Within DFT-LDA, Sn2GeSeTe2 (P3m1) (+0.5% biaxial strain in the (0001) plane) is found to have a volume per atom of 27.7 A^3/atom.
O₂Ti (P3₁21, trigonal) (+2.4% biaxial strain in the (0001) plane) was studied in Buckingham (force field), where its volume per atom equals 21.6 A^3/atom. Experiment gives unstrained O2Ti (P42/mnm) a volume of 10.38 Å³/atom (diffraction).
Within rev-vdW-DF2, CMoV (P3m1, trigonal) is found to have a volume per atom of 11.7 A^3/atom.
Within PET-OMat-S (machine-learned potential), MnNiInSn (F-43m) is found to have a volume per atom of 18.4 A^3/atom.
Ga₂Hg₂Mn (Fmmm, orthorhombic) (-2.4% biaxial strain in the (001) plane) was studied in DFT (PBEsol) (remark: not the ground state), where its volume per atom equals 19.1 A^3/atom.
InN was studied in PBE+D3(BJ), where its volume per atom equals 15.8 A^3/atom. In the lab, it shows a volume of 15.39 Å³/atom (diffraction).
Within DFT (PBEsol), AlGa2N3 (I-4m2) is found to have a volume per atom of 11.1 A^3/atom.
Within DFT (PBE), Au₂P₃ (C2/m, monoclinic) is found to have a volume per atom of 19.6 A^3/atom. Experimentally, it has a volume of 18.77 Å³/atom (diffraction).
L10 FePt (P4/mmm, tetragonal) (at 1.5 GPa) was studied in DFT-LDA, where its volume per atom equals 13.0 A^3/atom. Measurements on FePt (P4/mmm) at ambient pressure find a volume of 13.80 Å³/atom (diffraction).
PtPdSi2 (Pmn21) (+2.4% biaxial strain in the (100) plane) was studied in MACE-MPA-0 (machine-learned potential), where its volume per atom equals 15.2 A^3/atom.
Within PET-OMat-S+D3(BJ) (machine-learned potential), tsumoite (BiTe) is found to have a volume per atom of 33.9 A^3/atom. In experiments on it, the volume is 33.94 Å³/atom (diffraction).
Within GFN1-xTB (tight binding), Si₃Sn₂ (Imm2, orthorhombic) (-1% biaxial strain in the (100) plane) is found to have a volume per atom of 25.4 A^3/atom.
Si₁₁Sn (C222, orthorhombic) (at 6 GPa) was studied in DFT (PBEsol), where its volume per atom equals 15.2 A^3/atom.
Within DFT (PBEsol), As₂Cs₂Sn (Ibam, orthorhombic) is found to have a volume per atom of 39.0 A^3/atom. Experiment gives it a volume of 39.40 Å³/atom (diffraction).
Within vdW-DF-cx, Cu3Au-type Ir₃Ta is found to have a volume per atom of 14.8 A^3/atom. In the lab, it shows a volume of 14.70 Å³/atom (diffraction).
Within Stillinger-Weber (force field), Hg2TeS (P-4m2) is found to have a volume per atom of 29.1 A^3/atom.
Within optB88-vdW, MoS₄W (P-6m2, hexagonal) is found to have a volume per atom of 18.5 A^3/atom.
N₆W₅Zr (C2/m, monoclinic) was studied in DFT (PBEsol), where its volume per atom equals 10.7 A^3/atom.
Within ADP (force field), Nb₅Zr (P2/m, monoclinic) (+0.75% uniaxial strain along [010]) is found to have a volume per atom of 18.5 A^3/atom.
Within DFT (PBE), NiPd (Pm-3m, cubic) is found to have a volume per atom of 13.3 A^3/atom.
Within DFT (PBEsol), cubic ZrO2 (Fm-3m) is found to have a volume per atom of 10.8 A^3/atom. Experiment gives ZrO2 (Fm-3m) a volume of 10.99 Å³/atom (diffraction).
C14 Al₂Hf (P6₃/mmc, hexagonal) (+1.6% biaxial strain in the (0001) plane) was studied in DFT (PBE), where its volume per atom equals 17.8 A^3/atom.
SbScSe₂Te (R3m, rhombohedral) was studied in PBE+D3(BJ), where its volume per atom equals 26.1 A^3/atom.
AlIn₂N₄Y (Fmm2, orthorhombic) was studied in DFT (r2SCAN), where its volume per atom equals 14.6 A^3/atom.
C₂Ge₂Si₃Ta (Pm, monoclinic) (+0.8% uniaxial strain along [100]) was studied in PET-OMat-S (machine-learned potential), where its volume per atom equals 14.7 A^3/atom.
FeLa₂RuSi₂ (P-4m2, tetragonal) was studied in PET-OMat-S (machine-learned potential), where its volume per atom equals 21.1 A^3/atom.
Within MACE-MPA-0 (machine-learned potential), Mn2CoNiSb2 (R3m) is found to have a volume per atom of 17.0 A^3/atom.
Within DFT (r2SCAN), wakefieldite (CeO₄V) (+1.6% biaxial strain in the (100) plane) is found to have a volume per atom of 14.8 A^3/atom. In the lab, unstrained CeO4V (I41/amd) shows a volume of 14.73 Å³/atom (diffraction).
Within PET-OMat-S (machine-learned potential), TiMoRu2 (P4/mmm) is found to have a volume per atom of 14.7 A^3/atom.
TlAlO2 (Fd-3m) was studied in PET-MAD-S 1.6 (machine-learned potential), where its volume per atom equals 16.0 A^3/atom. As measured, TlAlO2 (R-3m) has a volume of 14.90 Å³/atom (diffraction).
Cl₆Re (R-3, rhombohedral) was studied in rev-vdW-DF2, where its volume per atom equals 23.6 A^3/atom.
Within PET-OMAD-S (machine-learned potential), Cu₂IN (C2, monoclinic) is found to have a volume per atom of 19.3 A^3/atom.